PET-MAD-S 1.6 (machine-learned potential) gives matlockite-type BaClF [#129] (remark: without LO-TO splitting) a top optical phonon of 278 cm-1.
DFT-PBEsol predicts that Ba4SSe3 [P4/mmm] has an energy of formation of -2.1 eV/atom.
hybrid DFT (HSE06) predicts that monoclinic MoO₅Sr₂ [#5] (under 6 GPa) has a volume of 16 Å³/atom.
r²SCAN+D3(BJ)-ATM predicts that trigonal BeMgTe₄Zn₂ [#156] has an energy of formation of -0.6 eV/atom.
HSE12 gives rhombohedral CIN [#160] a calculated band gap of 6.2 eV.
rev-vdW-DF2 gives trigonal S₂SeTeZr₂ [#156] a volume of 25 Å³/atom.
M08-HX predicts that 2H-molybdenum ditelluride [#194] (uniaxial strain ∥ [112̄0]: +1%) has a calculated smallest direct gap of 3.309 eV. In experiments on unstrained MoTe2 (P63/mmc), the smallest direct gap is 1.06 eV (spectroscopic ellipsometry).
r²SCAN+D3(BJ)-ATM predicts that orthorhombic Ba₂O₃Zn [#62] (remark: doubtful) has a hole mass (harmonic mean over directions) of 1.530 m_e.
LDA (VWN) gives trigonal Bi₂LaLi₃ [#164] a calculated smallest direct gap of 0.663 eV.
optB86b-vdW predicts that hexagonal CoGeW [#186] has an energy of formation of 0.0 eV/atom.
hybrid DFT (HSE06) predicts that MgCdGe2P3As [P1] has a calculated band gap of 1.9 eV.
hybrid DFT (HSE06) predicts that SrMoF6 [P312] (+0.8% biaxial strain in the (11-20) plane) has a volume of 17 Å³/atom.
Stillinger-Weber (force field) predicts that trigonal Hg₂Se₃TeZn₂ [#156] has a volume of 27 Å³/atom.
DFT (r2SCAN) gives GeSi6C [R3m] (+1.6% uniaxial strain along [1-100]) a lowest optical phonon at the zone centre (negative if imaginary) of 91.06 cm⁻¹.
SevenNet-l3i5+D3(BJ) (machine-learned potential) predicts that tetragonal FeGeK₂Te₄ [#121] (uniaxial strain ∥ [001]: -0.5%) has a volume of 31 Å³/atom.
HSE12s+SOC predicts that orthorhombic C₄MoNbW₂ [#35] has a calculated band gap of 0.0 eV.
SCAN gives monoclinic Cd₂Hg₂MgS₆Zn [#8] (biaxial ε_∥ = -1%, (001) plane) a calculated smallest direct gap of 1.131 eV.
DFT-PBEsol gives orthorhombic CaO₆Pd₂Sr [#38] a calculated band gap of 0.6 eV.
hybrid DFT (HSE06) gives rhombohedral AlCLuO [#166] a volume of 13 Å³/atom.
DFT-PBEsol gives orthorhombic K₂S₃SeTl₂ [#42] a mean electron mass of 0.27 m_e.
optB88-vdW gives tetragonal Au₃Bi₂Sn [#139] an energy of formation of 0.0 eV/atom.
DFT (r2SCAN) gives orthorhombic AlGaN₃Sc [#44] (biaxial ε_∥ = -3%, (001) plane) a lattice constant a of 2.914 Å, a lattice constant b of 4.221 Å, a lattice constant c of 9.118 Å, a density of 5.439 g/cm³, a mean distance to the nearest neighbour of 2.040 Å and a shortest distance from N to its first shell of neighbours of 2.005 Å.
DFT (r2SCAN) gives Ti3Pd5 [P4/mmm] (+3% biaxial strain in the (001) plane, other dimensions held) a density of states within about 0.2 eV of the Fermi level of 0.626 states/eV per atom, an energy relative to the unstrained cell of 31.06 meV/atom and a mean in-plane stress, positive in tension of 10.02 GPa.
DFT-PBEsol gives tetragonal AgCu₂SbTe₄ [#121] (biaxial ε_∥ = +0.75%, (110) plane) a lowest optical phonon at the zone centre (negative if imaginary) of 40.01 cm⁻¹.
DFT-PBEsol gives rhombohedral AsAuBa₂ [#160] a transverse speed of sound in a polycrystal of 1.439 km/s and an elastic Debye temperature of 144.8 K.
SevenNet-0 (machine-learned potential) gives HfGeSe4 [I41/a] (+1.2% uniaxial strain along [100]) (remark: without LO-TO splitting) a top optical phonon of 205 cm-1.
rev-vdW-DF2 predicts that rhombohedral AgCl₆Ta [#148] (under 1.5 GPa) has a volume of 23 Å³/atom.
DFT (r2SCAN) predicts that monoclinic LuNbS₄ [#15] has a density of 5.223 g/cm³, a mean distance to the nearest neighbour of 2.435 Å, a lattice constant a of 7.760 Å, a lattice constant b of 13.34 Å, a lattice constant c of 6.103 Å and a β of the conventional cell of 127.1 °.
PET-OMAD-S (machine-learned potential) predicts that Ir3Si2Al [P4/mmm] has a volume of 13 Å³/atom.
PET-OMat-S (machine-learned potential) predicts that TaAu3 [P63/mmc] has a volume of 18 Å³/atom.
RS-DDH predicts that AgPbSeF [P4/nmm] has a calculated band gap of 1.9 eV.
hybrid DFT (HSE06) predicts that tetragonal AuLiZr [#107] has a calculated band gap of 0.0 eV.